Computed values

Crystal; Space group; experiment; Method; Result
LiAlSiS4; Pc; -; r²SCAN; calculated minimum direct band gap 4.04 eV
SeO2; Cccm; -; r²SCAN+rVV10; calculated minimum direct band gap 4.30 eV
LaKGeS4; P21; band gap = 3.4 eV (monoclinic); HSE06; calculated minimum direct band gap 3.54 eV
CdBiO2I; Amm2; CdBiO2I (alloy, I4/mmm): band gap = 2.52 eV (nanostructure, optical absorption edge); HSE06; calculated minimum direct band gap 2.84 eV
AuK5O2I2; I4/mmm; -; HSE06; calculated minimum direct band gap 3.02 eV
rock-salt AgF; Fm-3m; smallest direct gap = 4.63 eV (single crystal, direct transition at zone centre), density = 7.076 g/cm³ (rock salt (B1)); HSE06; "calculated minimum direct band gap 3.07 eV; ρ_calc 6.74 g/cm³; energy relative to the most stable decomposition products -61 meV/atom"
Pb2RbClF4; P4/mmm; -; HSEsol; "calculated minimum direct band gap 4.21 eV; ρ_calc 6.31 g/cm³; energy relative to the most stable decomposition products 13 meV/atom"
Bi2O3; Fd-3m; Bi2O3 (β, tetragonal, P-421c): band gap = 2.58 eV; HSE06; calculated minimum direct band gap 4.22 eV